Computed values

PbGe (lead germanide) (F-43m) by RPBE → average DOS within approximately ±0.4 eV of the Fermi level 0.158 states/eV per atom
GaAlO3 (gallium aluminum oxide) (Cm) by PBE → lattice parameter a 12.22 Å, unit-cell parameter b 3.011 Å, cell parameter along the c axis 5.772 Å
Ru (0001), thickness t = 4.3 Å by PBEsol+SOC → E_vac − EF 5.12 eV; vs observed: work function 5.52 eV (single crystal, (0001) face, photoemission)
Sr2NiMoO6 (strontium nickel molybdenum oxide) (I4/m) by PBE → largest single-site spin moment (m_max) 1.606 Bohr magnetons; vs observed: ordered moment 1.88 μB (for Ni, 20 K, neutron powder diffraction)
AgInCuSn intermetallic (Pmn21), (100) facet, thickness t = 6.2 Å by PBEsol → surface energy 0.79 J/m^2
rock-salt NbC (Fm-3m), v_Nb⁰, simulation box of 54 atoms by PBEsol → average DOS within approximately ±0.4 eV of the Fermi level 0.333 states/eV per atom
alpha-cristobalite-like CO2 (P41212), v_C⁰, 24-atom cell, O-rich growth conditions by r2SCAN → energy of formation 5.19 eV
AlMn2B2 MAB phase (Cmmm), Mo_Mn, 1 out of 10 by PBE (remark: doubtful: it includes the strain energy of another functional's geometry) → substitutional energy 0.46 eV
Ge2Si3 (P-1), Sb_Ge (next to 2 Ge and 2 Si), 1 out of 16 by PBEsol (remark: doubtful: it includes the strain energy of another functional's geometry) → substitutional energy 0.80 eV
Y2ScAlO6 (yttrium scandium aluminum oxide) (P-6m2), (11-20) facet, thickness t = 3.5 Å by WC → ionization potential 5.79 eV
MoW3S7Te (Cm) by PET-OMAD-S+D3(BJ) (machine-learned potential) (remark: without LO-TO splitting) → highest optical phonon frequency at Γ 442 1/cm
orthorhombic LaScO3 (Pnma), Ti substituting for Sc, 12.5% Ti by PBE+U → total spin magnetic moment of the cell 1 Bohr magnetons, largest single-site spin moment (m_max) 0.825 Bohr magnetons
hcp Co (0001), thickness t = 14.1 Å by PBEsol → E_vac − EF 4.91 eV; vs observed: work function 5.1 eV (hcp, (0001) face, 300 K, photoemission)
rhombohedral NbLiO3 (11-20) (R3c), thickness t = 10.3 Å by vdW-DF-cx → electron affinity (EA) 3.90 eV; vs observed: NbLiO3 (R3c): electron affinity 1.5 eV
RuSi2 (ruthenium silicide) (Fm-3m) by PET-OMat-S (machine-learned potential) → cell volume per atom 15.3 Å³ per atom
Y4PN3 (Pm-3m) by PBE → bulk modulus K 126 GPa